First-principles data

- L10 PdAu: LDA resistivity times mean free path, ρλ (in the basal plane) 7.995 10⁻¹⁶ Ω m², resistivity times mean free path, ρλ (along c) 11.60 10⁻¹⁶ Ω m², Poisson's ratio (Hill average) 0.404, longitudinal speed of sound in a polycrystal 4.000 km/s, transverse speed of sound in a polycrystal 1.603 km/s, elastic Debye temperature 217.9 K
- YScGa2N4 in P4mm: PBEsol energy of formation -1.00 eV/atom
- TlBiS2 in R-3m: LAK volume 29.0 Å³/atom; vs measured: volume = 26.59 Å³/atom (295 K, diffraction)
- A15 V3Sb in Pm-3n: PBE (remark: without LO-TO splitting) top optical phonon 266 cm-1
- TiTaNbAl5 in P4/mmm: optB86b-vdW computed band gap 0.00 eV
- Ba4Se3O in Pm-3m: PBE transverse speed of sound in a polycrystal 2.178 km/s, elastic Debye temperature 222.5 K
- cubic BAs, under biaxial strain of +1% in the (001) plane: GFN1-xTB (tight binding) hole mass (harmonic mean over directions) 0.198 m_e, energy relative to the unstrained cell 2.605 meV/atom, mean in-plane stress, positive in tension 3.120 GPa
- WMoGe in P3m1: r2SCAN (remark: doubtful) density of states within about 0.2 eV of the Fermi level 0.703 states/eV per atom
- cubic SrF2 in Fm-3m, under biaxial strain of +0.75% in the (110) plane: vdW-DF-cx energy relative to the unstrained cell 0.718 meV/atom, mean in-plane stress, positive in tension 0.986 GPa
- fluorite-type CoSi2, uniaxial strain ε = +2% along [110]: PBEsol density 5.058 g/cm³, mean distance to the nearest neighbour 2.299 Å, shortest distance from Si to its first shell of neighbours 2.299 Å, longest distance from Si to its first shell of neighbours 2.315 Å, mean transverse strain -0.570 %; vs measured: unstrained CoSi2 (CaF2 type, Fm-3m): density = 4.92 g/cm³
- Ti2VCN2 in I4mm: PBEsol energy of formation -1.37 eV/atom
- B1 PbS: LDA volume 24.5 Å³/atom; vs measured: volume = 26.15 Å³/atom (diffraction)